First-principles data

GAM predicts that TiPd3Zn2 (P4/mmm) has a volume per atom of 15.3 Å3/atom.
PET-OMat-S+D3(BJ) (machine-learned potential) predicts that Rb2PbCd2Se4 (C2/m) has a volume per atom of 30.7 Å3/atom.
GGA-PBEsol predicts that Ag5AuZn4 (C2) has a volume per atom of 15.5 Å3/atom.
r²SCAN predicts that AuPd2Al4 (Cmmm) has a volume per atom of 15.9 Å3/atom.
GGA-PBEsol gives wurtzite ZnO (P63mc) a volume per atom of 11.8 Å3/atom. As measured, it has a volume of 11.90 Å³/atom (293 K, diffraction).
HISS+SOC predicts that CdHg2Zn2Te5 (R3m) has a volume per atom of 32.0 Å3/atom.
HISS+SOC gives chalcopyrite CuBSe2 (biaxially strained by -3% in the (100) plane) a volume per atom of 16.3 Å3/atom.
GGA-PBEsol predicts that Li2BeSiTe4 (I-4) has a volume per atom of 26.8 Å3/atom.
BKS (force field) gives β-cristobalite SiO2 (I-42d) (+0.8% biaxial strain in the (001) plane) (remark: doubtful) a volume per atom of 17.0 Å3/atom. In the lab, unstrained SiO2 (P3221) shows a volume of 13.03 Å³/atom (diffraction).
SevenNet-l3i5 (machine-learned potential) predicts that Ba2In2O5 (I-42m) has a volume per atom of 18.2 Å3/atom. As measured, Ba2In2O5 (Ima2) has a volume of 16.97 Å³/atom (diffraction).
GGA-PBEsol predicts that GaAlTeSSe (P1) has a volume per atom of 25.6 Å3/atom.
HISS gives MgCdSn2As4 (I-4) a volume per atom of 27.5 Å3/atom.